{"formula": "MgHfRuCu", "sg": "F-43m", "xc": "rSCAN", "V/N [A^3/atom]": 15.9}
{"formula": "CdZn3Hg2S5Se", "sg": "Cm, #8", "case": "(001) in-plane biaxial strain of +3.6%", "xc": "r²SCAN+SOC", "V/N [A^3/atom]": 23.9}
{"formula": "LaAuSn", "sg": "P63/mmc", "xc": "OFR2", "V/N [A^3/atom]": 26.1}
{"formula": "InBSb2", "sg": "P-4m2, #115", "xc": "PET-MAD-S 1.6 (machine-learned potential)", "V/N [A^3/atom]": 25.5}
{"formula": "NaCaLuH6", "sg": "P-6", "case": "at 2.5 GPa", "xc": "mBEEF", "V/N [A^3/atom]": 10.6}
{"formula": "HgMoO4", "sg": "C2/c, #15", "case": "(100) in-plane biaxial strain of -1.2%", "xc": "PBEsol", "V/N [A^3/atom]": 13.4, "observed": "unstrained HgMoO4 (C2/c): volume = 13.58 Å³/atom (diffraction)"}
{"formula": "AgYPd2", "sg": "P4/mmm, #123", "xc": "LDA", "V/N [A^3/atom]": 17.3}
{"formula": "Ni2SeO", "sg": "Fmmm", "xc": "HSE06", "V/N [A^3/atom]": 13.9}
{"formula": "ordered Si0.5Sn0.5", "sg": "R-3m, #166", "xc": "PBEsol", "V/N [A^3/atom]": 26.9}
{"formula": "MgAg2SnSe4", "sg": "P-42m", "case": "-1.5% uniaxial strain along [001]", "xc": "PBEsol", "V/N [A^3/atom]": 26.6}
{"formula": "Sr6Te2S3Se", "sg": "C2, #5", "xc": "PET-OMat-S (machine-learned potential)", "V/N [A^3/atom]": 31.8}
{"formula": "Ag2Zn5Al", "sg": "I4/mmm, #139", "xc": "MACE-MPA-0 (machine-learned potential)", "V/N [A^3/atom]": 15.6}